Calculated properties

Co₄SbSc₅ (#123), ferromagnetic (110) planes stacked antiferromagnetically / PBEsol / V/N: 16 Å³/atom
CrB-type tungsten monoboride, -1.6% uniaxial strain parallel to [010] / PET-OMat-S (machine-learned potential) / V/N: 10 Å³/atom; vs experiment: unstrained WB (I41/amd): volume = 10.27 Å³/atom (diffraction)
Ni₃Si (trinickel silicide) (#225) / MACE-MPA-0 (machine-learned potential) / V/N: 11 Å³/atom
scheelite-type zirconium orthosilicate, at 16 GPa / PBEsol / V/N: 9 Å³/atom; vs experiment: ZrSiO4 (I41/a) at ambient pressure: volume = 9.81 Å³/atom (diffraction)
Ba₃Ga₂Ge₂ (#71), (001) plane strained biaxially by +2.4% / MACE-MPA-0 (machine-learned potential) / V/N: 32 Å³/atom
As₂Ga₄NP (#115) / BEEF-vdW / V/N: 20 Å³/atom
Al₅Pt₃Ti (#44) / PBEsol / V/N: 17 Å³/atom
S₂Se₂SnZr (#156), (0001) plane strained biaxially by +2.4% / r2SCAN+D3(BJ) / V/N: 25 Å³/atom
BeCd₇SeTe₇ (#160) / PBEsol / V/N: 32 Å³/atom
Ba₃GaIn₂Mg₃ (#189) / r2SCAN+SOC / V/N: 33 Å³/atom
PtCo3Al4 (P4/mmm), -0.75% uniaxial strain along [110] / PET-MAD-S 1.6 (machine-learned potential) / V/N: 12 Å³/atom
vacancy-ordered double perovskite Rb2SnCl6 (Fm-3m) / PBEsol / V/N: 28 Å³/atom; vs experiment: volume = 28.94 Å³/atom (diffraction)
Ag2Cu5 (I4/mmm), started as I4/mmm / HSE06 / V/N: 14 Å³/atom
ilmenite-type MgGeO3 (R-3) / MACE-MPA-0+D3(BJ) (machine-learned potential) / V/N: 10 Å³/atom; vs experiment: volume = 9.67 Å³/atom (diffraction)
Al₃CoHf₂ (#194) / MACE-MPA-0 (machine-learned potential) / V/N: 16 Å³/atom
Ba4YAsO8 (Cmmm) / LDA / V/N: 16 Å³/atom
ordered Ba₀.₅Ca₀.₅TiO₃ (#8) / PBEsol (remark: doubtful: it relaxed to a cell whose proportions differ from the given one's by over 8%) / V/N: 12 Å³/atom
Pb₅Se₅SnTe (#156) / r²SCAN / V/N: 30 Å³/atom
CsRbK2Cl4 (P2/m) / AM05 / V/N: 36 Å³/atom
Cr₂NiO₆Sc (#146), -1.2% uniaxial strain parallel to [11-20] / PBEsol / V/N: 10 Å³/atom
ordered InSb₀.₅As₀.₅ (#115) / r²SCAN / V/N: 32 Å³/atom
Nb₃S₅Te (#157) / r2SCAN+D3(BJ) / V/N: 21 Å³/atom
SrPtPb (P213) / BEEF-vdW / V/N: 32 Å³/atom
B₂O₆PtSr (#148), (0001) plane strained biaxially by -1.2% / SevenNet-0 (machine-learned potential) / V/N: 12 Å³/atom